Computed values

compound	symmetry	case	functional	result	measured
PbSe (lead selenide)	Fm-3m	at 4 GPa	GFN1-xTB (tight binding)	longitudinal sound velocity v_l (polycrystalline) 4.341 km s⁻¹; aggregate shear-wave velocity V_S 2.325 km s⁻¹; θ_D from the mean sound velocity 264.3 K	PbSe (Fm-3m) at ambient pressure: longitudinal speed of sound 3200 m/s (300 K, ultrasonic pulse-echo), transverse speed of sound 1750 m/s (300 K, ultrasonic pulse-echo), Debye temperature 138 K (200 K, calorimetric)
L12 LaPd3	Pm-3m	-	DFT-PBEsol	mean atomic volume 18 Å³/atom	volume 18.98 Å³/atom (diffraction)